Ti2MnNi3Sb3 in #5 was studied in r2SCAN (remark: the magnetic order is undecided), where its magnetic moment equals 0.54 μB per atom.

SrMg3Cd2 in #191 (compare: mixture) was studied in PBEsol, where its V_PBEsol equals 25.50 Å³ per atom and its formation energy calculated with the PBEsol functional equals -0.186 eV/atom.

Within r2SCAN+U, PdRh3Mo2O12 in Cmm2 is found to have a theoretical Eg of 0.00 eV.

Within HSE06, PbRh2O4 in P21/m is found to have a theoretical Eg of 2.07 eV.

Within isotropic Eliashberg theory in PBEsol, La4As3 in #220 is found to have a superconducting critical temperature Tc from the isotropic Eliashberg equations of 4.3 K. As measured, it has a superconducting temperature of 0.65 K (anti-Th3P4 type).

Cs2AuH2I in #123 was studied in r2SCAN+rVV10, where its magnetic moment equals 0.00 μB per atom.

Within r2SCAN, from the Fermi surface, Sn5Te6 in #166 is found to have a ⟨ħω_p⟩ of 2.50 eV.

SrO in #225 (temperature: 300, grain: 20) was studied in Boltzmann equation in PET-MAD, on a structure that the potential relaxed and DFT didn't, where its Tr(κL)/3 at 300 K (BTE, ML interatomic potential) equals 12.93 W/m·K, its highest principal lattice thermal conductivity at 300 K from the Peierls–Boltzmann equation with a machine-learned force field equals 12.93 W/m·K, its MLIP-BTE phonon thermal conductivity at 300 K, minimised over all directions equals 12.93 W/m·K, its κL,max/κL,min at 300 K (MLIP, BTE) equals 1.00, its isotopically pure mean κL at 300 K (MLIP, BTE) equals 12.97 W/m·K and its mean ratio of phonon linewidth to phonon frequency at 300 K from the Boltzmann equation with MLIP force constants equals 3.02 %. As measured, SrO (Fm-3m) has a thermal conductivity of 10 W/(m K) (300 K).

KNiO2 in #2 was studied in r2SCAN+U, where its enthalpy of formation equals -1.27 eV/atom.

Within Ziman's formula (on r2SCAN's electron-phonon coupling, with PBEsol's spin-orbit correction), PtTe in P63mc (spin-orbit: if heavy) is found to have a d ln ρe-ph/dT at T = 300 K (r2SCAN, SOC-corrected where applicable) of 0.345 % per K.

ZnGa2SiN4 in I-42m was studied in HSE06 with spin-orbit coupling where it matters, at 300 K, where its conduction-band DOS effective mass from HSE06 equals 0.27 m_e.

Within linear response in r2SCAN, NiZnSi in #129 is found to have an electron-phonon coupling constant of 0.50.